Computed values

We ran DFT-r2SCAN on Ag2TeO3 in P21/c and found that its volume is 15.2 Å³/atom. Experimentally, Ag2TeO3 (P21/c) has a volume of 15.13 Å³/atom (diffraction). When V5Cu in P2/m is calculated with DFT-PBEsol (remark: doubtful: it relaxed to a cell whose proportions differ from the given one's by over 8%), the volume is 12.7 Å³/atom. We ran r2SCAN+rVV10 on CrSb3S8 in R-3m and found that its volume is 22.2 Å³/atom. When ZnCdSe2 in Pmn21 is calculated with Stillinger-Weber (force field), the volume is 27.7 Å³/atom.